| crystal | space group | system | functional | remark | result | measured |
|---|---|---|---|---|---|---|
| TaVRh6 | P4/mmm, No. 123 | H_i^{0}, 32-atom cell | r²SCAN+SOC | - | DOS within ~0.4 eV of EF 0.579 states/eV per atom | - |
| TaNb2W3C3 | P3m1, No. 156 | Nb_Ta^{0}, 36-atom cell | HSE | - | DOS within ~0.4 eV of EF 0.294 states/eV per atom | - |
| NbSn2Se5S | Cm | - | DFT-LDA | - | DOS within ~0.4 eV of EF 0.309 states/eV per atom | - |
| D022 VAl3 | - | Pd_Al (site 1 of 2), 1 in 27 | rSCAN | - | DOS within ~0.4 eV of EF 0.436 states/eV per atom | - |
| YNiCuZn | R3m, No. 160 | - | DFT-LDA | - | DOS within ~0.4 eV of EF 0.575 states/eV per atom | - |
| Ra2ScPtO6 | Fm-3m | N substituting for O, 1 in 24 | OFR2 | - | DOS within ~0.4 eV of EF 0.532 states/eV per atom | - |
| TiPtSe3Te | P3m1, No. 156 | V_Se^{0} (site 1 of 3), 24-atom cell | vdW-DF | doubtful: the average over energy may be far from the value at the Fermi level itself, and can even change the other way | DOS within ~0.4 eV of EF 0.492 states/eV per atom | - |
| NiCuAl2 | Cm, No. 8 | Ni_Al^{0} (next to 9 Al and 3 Ni), 36-atom cell | r²SCAN | - | DOS within ~0.4 eV of EF 0.531 states/eV per atom | - |
| BaMnAl3 | Pm-3m, No. 221 | K_Ba, 1 in 8 | mBEEF | - | DOS within ~0.4 eV of EF 0.396 states/eV per atom | - |
| ScRhGa5 | P4/mmm | neutral Rh vacancy, 28-atom cell | rSCAN | - | DOS within ~0.4 eV of EF 0.324 states/eV per atom | - |
| Zr3S4Te2 | P3m1, No. 156 | V_Zr^{0} (site 2 of 3), 36-atom cell | DFT-LDA | doubtful: the cell, or its vacuum, may be too small for this result | DOS within ~0.4 eV of EF 0.230 states/eV per atom | - |
| ScIr2In | Fm-3m, No. 225 | Sn_In, 1 in 8 | TM | - | DOS within ~0.4 eV of EF 0.456 states/eV per atom | - |
| SrZnSi | P6_3/mmc, No. 194 | - | r²SCAN+D3(BJ) | - | DOS within ~0.4 eV of EF 0.217 states/eV per atom | - |
| La2AgF8 | C2/m | - | HSE | - | DOS within ~0.4 eV of EF 0.240 states/eV per atom | - |
| PtPd6Au | P4/mmm, No. 123 | Ni_Pt, 1 in 4 | r²SCAN | - | DOS within ~0.4 eV of EF 1.207 states/eV per atom; spin polarisation near the Fermi level -33.49 %; net spin magnetization integrated over the cell 10.77 μB; highest spin moment of any atom 1.224 μB | - |
| MgCoAs | Pnma, No. 62 | Zn_Mg, 1 in 8 | N12 | - | DOS within ~0.4 eV of EF 0.601 states/eV per atom; spin polarisation near the Fermi level 2.18 %; net spin magnetization integrated over the cell 1.68 μB; highest spin moment of any atom 0.218 μB | - |
| HfTiAl4 | F-43m | - | GGA-PBEsol | - | DOS within ~0.4 eV of EF 0.436 states/eV per atom | - |
| MgHfZr6 | P4/mmm, No. 123 | Zr_Hf^{0}, 32-atom cell | r²SCAN+D3(BJ)+SOC | - | DOS within ~0.4 eV of EF 1.133 states/eV per atom | - |
| CePd2Ge2 | I4/mmm, No. 139 | - | PBEsol+SOC | - | DOS within ~0.4 eV of EF 1.957 states/eV per atom; highest spin moment of any atom 0.387 μB; largest absolute orbital contribution to an atom's magnetic moment 0.404 μB | ordered moment 0.85 μB (ThCr2Si2-type tetragonal, powder, for Ce, 1.8 K, neutron diffraction) |
| MgFeCr4O8 | Imm2, No. 44 | V_Cr^{0} (site 2 of 2), 28-atom cell | HSE | - | DOS within ~0.4 eV of EF 0.030 states/eV per atom; spin polarisation near the Fermi level 91.48 %; net spin magnetization integrated over the cell 12 μB; highest spin moment of any atom 3.972 μB | - |
| Ba10Bi4O3 | I4/mmm, No. 139 | Pb_Bi (9-fold site), 1 in 8 | HSE | - | DOS within ~0.4 eV of EF 0.398 states/eV per atom | - |
| Pd13Te3 | Fd-3m, No. 227 | - | optB88-vdW | - | DOS within ~0.4 eV of EF 0.621 states/eV per atom | - |
| PbPdO2 | Imma | neutral Pd vacancy, 32-atom cell | r²SCAN | - | DOS within ~0.4 eV of EF 0.335 states/eV per atom | - |
| B2 PdAl | Pm-3m | Ta substituting for Pd, 1 in 16 | optB86b-vdW | - | DOS within ~0.4 eV of EF 0.362 states/eV per atom | - |